{"formula": "orthorhombic WTiO4", "sg": "Cmmm", "xc": "r2SCAN", "enthalpy of formation [eV atom⁻¹]": -2.6}
{"formula": "NbZrTiO6", "sg": "P3m1", "xc": "MACE-MPA-0 (machine-learned potential)", "volume [Å³/atom]": 11}
{"formula": "tetragonal Li4AsH", "sg": "I4_1/a", "case": "-1.5% uniaxial strain parallel to [001]", "xc": "PET-MAD-S 1.6+D3(BJ) (machine-learned potential)", "total energy per atom referenced to zero strain [meV/atom]": 0.726, "applied uniaxial stress (σ > 0 for tension) [GPa]": -1.036}
{"formula": "Mg3P2", "sg": "Pn-3m", "case": "-1.5% biaxial strain in the (111) plane", "xc": "SevenNet-0 (machine-learned potential)", "total energy per atom referenced to zero strain [meV/atom]": 3.578, "avg. in-plane stress (+ = tension) [GPa]": -1.739}
{"formula": "rhombohedral Zr5Al2C3", "sg": "R-3m", "case": "ε_biax = -4.5% in the (0001) plane", "xc": "vdW-DF-cx", "density of states within about 0.2 eV of the Fermi energy [states/eV per atom]": 0.397}
{"formula": "tetragonal Ga3As2Bi", "sg": "I-4m2", "xc": "LDA", "softest optical mode frequency at q = 0 (negative if unstable) [cm^-1]": 40.50}
{"formula": "tetragonal Ba2AsTaO6", "sg": "P4/mmm", "xc": "SevenNet-0 (machine-learned potential)", "volume [Å³/atom]": 14}
{"formula": "orthorhombic Ti6AlInC2", "sg": "Pmma", "case": "ε_biax = -1.5% in the (100) plane", "xc": "PBEsol", "length of lattice vector a [Å]": 5.953, "unit-cell parameter b [Å]": 4.107, "c-axis lattice parameter [Å]": 11.62, "crystal density [g/cm3]": 5.293, "mean nearest-neighbor separation [Å]": 2.230, "shortest center-to-vertex distance in the Al coordination polyhedron [Å]": 2.845}
{"formula": "monoclinic BaBiO3", "sg": "C2/m", "case": "ε_biax = -2.4% in the (010) plane", "xc": "MACE-MPA-0 (machine-learned potential)", "volume [Å³/atom]": 17, "measured": "unstrained BaBiO3 (C2/m): volume = 16.42 Å³/atom (diffraction)"}
{"formula": "wurtzite InP", "sg": "P63mc", "xc": "PBEsol0", "theoretical energy gap [eV]": 2.1, "measured": "InP (P63mc): band gap = 1.42 eV (nanostructure, 300 K, photoluminescence)"}
{"formula": "cubic perovskite CsCdBr3", "sg": "Pm-3m", "case": "on the lattice of CsGeBr3", "xc": "LDA", "remark": "doubtful", "hole effective mass (harmonic mean over directions) [mₑ]": 0.433}
{"formula": "tetragonal PdCoSi4", "sg": "P4/mmm", "xc": "BLYP", "density of states within about 0.2 eV of the Fermi energy [states/eV per atom]": 0.211}
{"formula": "FeNbS4", "sg": "P-6m2", "xc": "PBE+D3(BJ)", "density of states within about 0.2 eV of the Fermi energy [states/eV per atom]": 0.671, "near-EF spin polarization [%]": -15.53, "largest local spin magnetic moment μ_spin [μ_B]": 1.501}
{"formula": "tetragonal PbTiO3", "sg": "P4mm", "case": "+0.8% biaxial strain in the (110) plane", "xc": "LDA", "hole effective mass (harmonic mean over directions) [mₑ]": 0.446, "total energy per atom referenced to zero strain [meV/atom]": 1.075, "avg. in-plane stress (+ = tension) [GPa]": 1.753}
{"formula": "monoclinic SnGe3O8", "sg": "C2/m", "case": "+0.5% uniaxial strain parallel to [001]", "xc": "LDA", "remark": "doubtful: the cell may not be fully relaxed", "length of lattice vector a [Å]": 8.867, "unit-cell parameter b [Å]": 5.911, "crystal density [g/cm3]": 6.532, "mean lateral strain ε_lat [%]": -0.174}
{"formula": "tetragonal PbSiGe2", "sg": "P-4m2", "case": "-3% uniaxial strain parallel to [110]", "xc": "SevenNet-0 (machine-learned potential)", "remark": "doubtful: it relaxed to a cell whose proportions differ from the given one's by over 8%", "volume [Å³/atom]": 27}
{"formula": "rhombohedral LiLaO2", "sg": "R-3m", "xc": "PBEsol", "volume [Å³/atom]": 14}
{"formula": "rhombohedral MgGePBi", "sg": "R3m", "case": "-0.8% uniaxial strain parallel to [1-100]", "xc": "PBE+D3(BJ)", "remark": "doubtful", "density of states within about 0.2 eV of the Fermi energy [states/eV per atom]": 0.358}
{"formula": "hexagonal Ru9Rh", "sg": "P-6m2", "case": "(0001) plane strained biaxially by +2.4%, remaining dimensions unchanged", "xc": "PBEsol", "theoretical energy gap [eV]": 0.0}
{"formula": "orthorhombic SnGeSi2O8", "sg": "Pmmm", "case": "+1.5% axial strain along [010] at fixed cross-section", "xc": "AM05", "hole effective mass (harmonic mean over directions) [mₑ]": 1.348}
{"formula": "trigonal InAl5Sb6", "sg": "P31m", "xc": "PBE", "volume [Å³/atom]": 31}
{"formula": "Ga2AlAsSb2", "sg": "Imm2", "case": "-1% biaxial strain in the (001) plane", "xc": "r2SCAN", "length of lattice vector a [Å]": 4.196, "unit-cell parameter b [Å]": 4.205, "c-axis lattice parameter [Å]": 18.07, "crystal density [g/cm3]": 5.050, "mean nearest-neighbor separation [Å]": 2.562, "shortest center-to-vertex distance in the Ga coordination polyhedron [Å]": 2.514}
{"formula": "trigonal Ga2AlP2As", "sg": "P3m1", "xc": "PET-OMAD-S (machine-learned potential)", "volume [Å³/atom]": 21}
{"formula": "MgCd3Zn2O6", "sg": "P3m1", "case": "P3m1 order with 0% unlike pairs", "xc": "MACE-MPA-0 (machine-learned potential)", "volume [Å³/atom]": 15}